| Crystal | Space group | System | Functional | Result | experiment |
|---|---|---|---|---|---|
| OV⁰ defect in cubic SiC at a strain of (+1.5, −0.5, 0)% | - | - | r²SCAN with broken-symmetry determinants | singlet-minus-triplet energy difference 0.19 eV | - |
| Lu2NiI | Pnma | - | a learned potential, on a structure that the potential relaxed and DFT didn't | volume of the MLFF-optimized structure without DFT optimization 25.74 A^3/atom; E_f (MLIP energy and geometry, not DFT-relaxed) -0.695 eV/atom; MLP-predicted formation energy with respect to competing phases for a structure relaxed by the MLP only, without DFT 98 meV atom⁻¹ | - |
| AsOCl | P4/nmm | - | G0W0@r²SCAN | calculated electronic energy gap Eg in the G0W0 approximation 2.85 eV | - |
| demicheleite-(Br) (BiSBr) | Pnma | - | DD-RSH-CAM with spin-orbit coupling | calculated band-gap energy 2.34 eV | band gap 1.95 eV (experimental value quoted from Springer Materials) |
| tetragonal TaCo2Ni | P4/mmm | double counting: fixed, kelvin: 600 | PBEsol+DMFT at 600 K with a fixed double counting | magnetic-ion character at the poorer band edge in DMFT, set to 0 if gapless or if a wide band determines the gap 0.0 % | - |
| cubic NaLiBa2H6 | Fm-3m | - | an optimally tuned hybrid (PBE-based) | tuned fraction of short-range exact exchange 36.8 %; spread Ω of the Wannier function used in the optimal tuning 1.92 Å² | - |
| In2O3: In2O3 with 1 N and 2 H added, in charge state −1, structure 012824 | - | - | PBEsol | total energy change from the initial state -4.04 eV | - |
| triclinic Li4MoO5 | P-1 | - | DFT (r2SCAN) | formation energy -2.29 eV/atom | - |
| tetragonal K2MgCl4 | I4/mmm | - | r²SCAN+rVV10 | net spin moment 0.00 μB per atom | - |
| monoclinic AsTe3 | P2/m | without spin polarization | r²SCAN+rVV10 | V/N 32.1 A^3/atom | - |
| CdSe | Fm-3m | - | DFT (r2SCAN) | calculated band-gap energy 0.00 eV | CdSe (α, P63mc): band gap 1.74 eV (298 K) |
| trigonal Ru2Pd2Pt | P-3m1 | - | DFT (r2SCAN) | V/N 14.4 A^3/atom | - |
| monoclinic FeNbO4 | C2/m | - | r²SCAN+U | net spin moment 0.00 μB per atom | - |
| trigonal BaGaSiH | P3m1 | - | hybrid DFT (HSE06) | calculated band-gap energy 0.98 eV | - |
| tetragonal Ti3Pt2Bi2 | I4/mmm | - | hybrid DFT (HSE06) | calculated band-gap energy 0.00 eV | - |
| orthorhombic CaLaGe3 | Cmcm | - | DFT (r2SCAN) | V/N 24.3 A^3/atom | - |
| (103)-oriented tetragonal PrNi2P2 surface | I4/mmm | - | learned potential, on a structure that it relaxed and DFT didn't | C adsorption energy from a machine-learned potential (geometry optimized with that potential, not DFT) 3.52 eV; adsorption energy of CH3 predicted by a machine-learned interatomic potential on its own optimized structure, with no DFT optimization 0.74 eV; MLIP adsorption energy of C relative to that of CH3 (MLIP-relaxed structure, no DFT relaxation) 2.78 eV | - |
| (111)-oriented orthorhombic ThNiC2 surface | Amm2 | - | RPBE | RPBE-calculated nitrogen adsorption energy ΔE_N* -1.69 eV | - |
| monoclinic InSbO4 | P2_1/c | - | r²SCAN+rVV10 | formation energy -1.79 eV/atom | - |
| tetragonal GaAlI4 | I-4 | - | r²SCAN+rVV10 | net spin moment 0.00 μB per atom | - |
| trigonal Na2SnCl6 | P312 | - | DFT (r2SCAN) | formation energy -1.58 eV/atom | - |
| cubic BaZrO3 | Pm-3m | - | DFT (r2SCAN) | STH binding energy 0.36 eV; self-trapped hole level depth 1.35 eV | - |
| LaPdSi3 | I4mm | - | DFT (r2SCAN) | formation energy -0.73 eV/atom | - |
| SrPtP | P-6m2 | - | DFT (r2SCAN) | formation energy -1.25 eV/atom | - |
| (12-32)-oriented rhombohedral Ra3LaCoO6 surface | R-3c | without spin polarization | DFT (r2SCAN) | ionization potential (IP) 2.22 eV | - |
| monoclinic Cu3HgGaS4 | Cm | - | DFT (r2SCAN) | calculated band-gap energy 0.32 eV | - |
| monoclinic Co2Ni3Zn4 | P2/m | - | DFT (r2SCAN) | net spin moment 0.00 μB per atom | - |
| monoclinic-phase HfO2 after incorporation of 1 fluorine and 2 hydrogen atoms (defect charge +1, structure no. 424458) | - | - | PBEsol | total energy change from the initial state -0.75 eV | - |
| (001)-oriented tetragonal CsRh2Ge2 surface | I4/mmm | - | DFT (r2SCAN) | surface energy σ 0.33 J m⁻² | - |
| rhombohedral CsSbF6 | R-3 | - | r²SCAN+rVV10 | ρ 4.47 g/cm^3; energy above the convex hull of competing phases -98 meV atom⁻¹; atomisation energy per atom 3.95 eV/atom | - |
| L13 Pt3Cu | - | - | DFT (r2SCAN) | net spin moment 0.00 μB per atom | - |
| ZnTe, doped with 10^17.8 cm⁻³ As, grown at 1000 °C with anion share 0.2 | - | - | HSE (33% exact exchange) defect energies in mass action | log₁₀ of the valence-band hole concentration in cm⁻³ 17.68; common logarithm of the compensating charge per cubic centimetre 14.48; solute supersaturation Δμ -1.02 eV | - |